DFT results

* SnGe3Si2N8 (Pm), In substituting for Ge (site 2 of 3), 1 in 6: DFT (r2SCAN) a-axis length 8.108 Å, cell parameter along the b axis 3.102 Å, cell parameter along the c axis 8.186 Å, doped-site bond distance d_avg, averaged over the 4 nearest neighbours 2.028 Å, change in cell volume per atom 3.296 %
* rhombohedral AlBP2 (R3m, #160): DFT-PBEsol a-axis length 3.506 Å, cell parameter along the c axis 17.88 Å
* rhombohedral InGaN2 (R3m, #160), point defect Sn_Ga, 1 of 7 replaced: DFT-PBE a-axis length 3.425 Å, cell parameter along the c axis 16.86 Å, doped-site bond distance d_avg, averaged over the 4 nearest neighbours 2.145 Å, change in cell volume per atom 2.739 %
* rhombohedral BiRu2AsO6 (R3, #146), point defect Mg_As, 1 of 4 replaced: DFT-PBEsol a-axis length 5.574 Å, cell parameter along the c axis 12.78 Å, doped-site bond distance d_avg, averaged over the 3 nearest neighbours 2.158 Å, change in cell volume per atom -0.719 %
* monoclinic MgZn4SSe4 (Cm, #8), point defect I_Se (site 3 of 4), 1 of 12 replaced: DFT-PBE a-axis length 7.111 Å, cell parameter along the b axis 4.102 Å, cell parameter along the c axis 16.87 Å, doped-site bond distance d_avg, averaged over the 4 nearest neighbours 2.907 Å, change in cell volume per atom 3.602 %
* tetragonal Hf3ZrO8 (P-4m2, #115): DFT-PBEsol a-axis length 3.571 Å, cell parameter along the c axis 10.34 Å
* monoclinic ScAl5N6 (C2/m, #12), point defect P_N (site 2 of 2), 1 of 18 replaced: DFT (r2SCAN) a-axis length 5.171 Å, cell parameter along the b axis 8.889 Å, cell parameter along the c axis 5.157 Å, doped-site bond distance d_avg, averaged over the 6 nearest neighbours 2.269 Å, change in cell volume per atom 5.300 %
* cubic HfZrMo4 (F-43m, #216), vanadium replacing Zr, 1 of 4 replaced: DFT-PBEsol a-axis length 7.477 Å, doped-site bond distance d_avg, averaged over the 16 nearest neighbours 3.110 Å, change in cell volume per atom -1.370 %
* Pb2SSe (R-3m): DFT-PBE a-axis length 4.323 Å, cell parameter along the c axis 21.18 Å
* monoclinic HfTiO4 (Pc, #7): DFT-PBE a-axis length 4.875 Å, cell parameter along the b axis 5.387 Å, cell parameter along the c axis 5.040 Å
* cubic antiperovskite Ca3AuN, point defect C_N, 14.3% C substitution: DFT-PBEsol a-axis length 4.788 Å, doped-site bond distance d_avg, averaged over the 6 nearest neighbours 2.442 Å, change in cell volume per atom 1.464 %
* monoclinic SiO2 (C2, #5): DFT-PBE a-axis length 7.664 Å, cell parameter along the b axis 12.06 Å, cell parameter along the c axis 4.963 Å
* monoclinic Pb6Zr3Ti3O16Cl2 (Cm, #8), mid pair: DFT-PBEsol a-axis length 12.34 Å, cell parameter along the b axis 7.925 Å, cell parameter along the c axis 9.346 Å, minimum Cl–Cl separation 3.970 Å
* monoclinic SnSi5C6 (Cm, #8), point defect Sb_Sn, 1 of 4 replaced: DFT-PBEsol a-axis length 16.42 Å, cell parameter along the b axis 3.154 Å, cell parameter along the c axis 5.480 Å, doped-site bond distance d_avg, averaged over the 4 nearest neighbours 2.063 Å, change in cell volume per atom -0.222 %
* trigonal MgZn5O6 (P3m1, #156), point defect N_O (site 2 of 6), 1 of 18 replaced: DFT-PBE a-axis length 3.283 Å, cell parameter along the c axis 15.88 Å, doped-site bond distance d_avg, averaged over the 4 nearest neighbours 1.955 Å, change in cell volume per atom -0.100 %
* pyrite-type RuS2 (Pa-3): DFT (r2SCAN) a-axis length 5.631 Å; vs experimental value: a = 5.58 Å (pyrite)
* TiMo3N4 (P-6m2): DFT (r2SCAN) a-axis length 2.848 Å, cell parameter along the c axis 11.32 Å
* W2MoCrN4 (P3m1): DFT-PBE (remark: doubtful) a-axis length 2.843 Å, cell parameter along the c axis 11.18 Å
* Ge3C (P3m1): DFT (LDA) a-axis length 3.554 Å, cell parameter along the c axis 6.072 Å, ρ 5.749 g/cc, mean nearest-neighbour distance 2.108 Å, minimum distance between any two atoms 1.993 Å
* CuAl3 (C2/m): DFT-PBEsol a-axis length 4.873 Å, cell parameter along the b axis 2.807 Å, cell parameter along the c axis 8.814 Å
* monoclinic CuInO2 (C2/m, #12), point defect Zn_Cu, +0.75% biaxial strain in the (11-20) plane, 1/9 doping: DFT-PBEsol a-axis length 5.774 Å, cell parameter along the b axis 3.309 Å, cell parameter along the c axis 6.107 Å, doped-site bond distance d_avg, averaged over the 2 nearest neighbours 1.823 Å, change in cell volume per atom 0.769 %
* chalcopyrite CuGaS2, point defect Al_Ga, 1 of 8 replaced: DFT-PBEsol a-axis length 5.307 Å, cell parameter along the c axis 10.53 Å, doped-site bond distance d_avg, averaged over the 4 nearest neighbours 2.277 Å, change in cell volume per atom -0.254 %
* rhombohedral Ga2Al5As5Sb2 (R3m, #160): DFT-PBEsol a-axis length 4.103 Å, cell parameter along the c axis 70.31 Å
* tetragonal Bi2O2Te (I4/mmm, #139): DFT-PBE a-axis length 4.024 Å, cell parameter along the c axis 12.91 Å, ρ 9.178 g/cc, mean nearest-neighbour distance 2.587 Å, minimum distance between any two atoms 2.367 Å; vs experimental value: a = 3.98, c = 12.7 Å (tetragonal layered)
* HfNbCN (R3m): DFT-PBEsol a-axis length 3.166 Å, cell parameter along the c axis 15.58 Å
* trigonal SnPtSe4 (P-3m1, #164): PBE+D3(BJ) a-axis length 3.810 Å, cell parameter along the c axis 10.73 Å
* cubic CaCl2 (Fm-3m, #225): DFT-PBEsol a-axis length 6.631 Å, ρ 2.529 g/cc, mean nearest-neighbour distance 2.871 Å, mean separation ⟨d⟩ between chlorine and its 4 closest neighbors 2.871 Å; vs experimental value: CaCl2 (hydrophilite, Pnnm): density = 2.15 g/cm³
* rhombohedral Sc2ZnSnO6 (R3, #146), point defect Bi_Sn, 1 of 4 replaced: DFT-PBEsol a-axis length 5.337 Å, cell parameter along the c axis 14.30 Å, doped-site bond distance d_avg, averaged over the 6 nearest neighbours 2.247 Å, change in cell volume per atom 1.590 %
* monoclinic Al8As7Sb (C2, #5), point defect Hg_Al (site 2 of 4), 1 of 16 replaced: DFT (r2SCAN) a-axis length 12.85 Å, cell parameter along the b axis 5.770 Å, cell parameter along the c axis 11.54 Å, doped-site bond distance d_avg, averaged over the 4 nearest neighbours 2.653 Å, change in cell volume per atom 1.095 %
* tetragonal ZrCuSiAs (P4/nmm, #129): DFT-PBEsol a-axis length 3.639 Å, cell parameter along the c axis 9.515 Å; vs experimental value: a = 3.661, c = 9.604 Å (powder X-ray diffraction)
* α-CuInSe2: DFT-PBE a-axis length 5.869 Å, cell parameter along the c axis 11.81 Å; vs experimental value: a = 5.782 Å (chalcopyrite)
* alpha-Pb3V2O8 (C2, #5), point defect In_Pb (8-fold site), 1 of 6 replaced: DFT-PBEsol a-axis length 9.333 Å, cell parameter along the b axis 6.117 Å, cell parameter along the c axis 7.359 Å, doped-site bond distance d_avg, averaged over the 8 nearest neighbours 2.564 Å, change in cell volume per atom -2.360 %